Formula; Symmetry; System; Functional; Remark; Result; observed
GaPO4; I-4; -; PBE+D3(BJ); -; calculated bandgap energy 4.6 eV; GaPO4 (P3121): band gap 7.1 eV
orthorhombic ScB5As6; Amm2; -; rev-vdW-DF2; -; "ρ_calc 4.716 g/cc; ⟨dNN⟩ 2.045 angstrom; lattice parameter a 5.114 angstrom; unit cell dimension b 3.421 angstrom; c 22.08 angstrom; ⟨d⟩ from the Sc site to its 3 NNs 2.628 angstrom"; -
cubic Li2LaGa; Fm-3m; -; RPBE+D3; -; "avg. Fermi velocity vF 3.572 10⁵ m/s; shear modulus (VRH average) 21.67 GPa; Young's modulus (Voigt–Reuss–Hill average) 54.05 GPa; elastic tensor component C11 62.85 GPa; elastic tensor component C12 21.93 GPa; elastic tensor component C44 22.53 GPa"; -
rhombohedral Li2SbAsO6; R-3; R-3 order with 100% unlike pairs; SCAN; doubtful; hole effective mass mh* harmonically averaged over directions 3.233 m_e; -
monoclinic ordered Ge0.5Si0.5O2; P21; +3% biaxial strain in the (001) plane, other dimensions held; DFT-LDA; -; mean biaxial stress (tension positive) 1.245 GPa; -
cubic MoV2; Fd-3m; -; PET-OMAD-S (machine-learned potential); -; bulk modulus K 213 GPa; -
hexagonal Ta2VN3; P-6; -; PET-OMat-S (machine-learned potential); without LO-TO splitting; highest phonon wavenumber at q = 0 (without LO–TO splitting) 659 cm⁻¹; -
rhombohedral AgLiCl2; R-3m; -0.5% uniaxial strain along [0001]; PBE+D3; without LO-TO splitting; highest phonon wavenumber at q = 0 (without LO–TO splitting) 315 cm⁻¹; -
orthorhombic CoNiGeSi; Pmn21; +1.2% uniaxial strain along [010]; DFT-LDA; -; cell volume per atom 12 A^3/atom; -
GaAl2N3; P3m1; P3m1 order with 33% unlike pairs; GGA-PBEsol; -; "ρ_calc 4.260 g/cc; ⟨dNN⟩ 1.904 angstrom; lattice parameter a 3.135 angstrom; c 15.18 angstrom"; -
rhombohedral lithium nitrate (LiNO3); R-3c; -0.5% uniaxial strain along [11-20]; PET-MAD-S 1.6 (machine-learned potential); -; cell volume per atom 9 A^3/atom; -
rhombohedral LiGaNCl; R3m; -; DFT-LDA; doubtful; hole effective mass mh* harmonically averaged over directions 0.911 m_e; -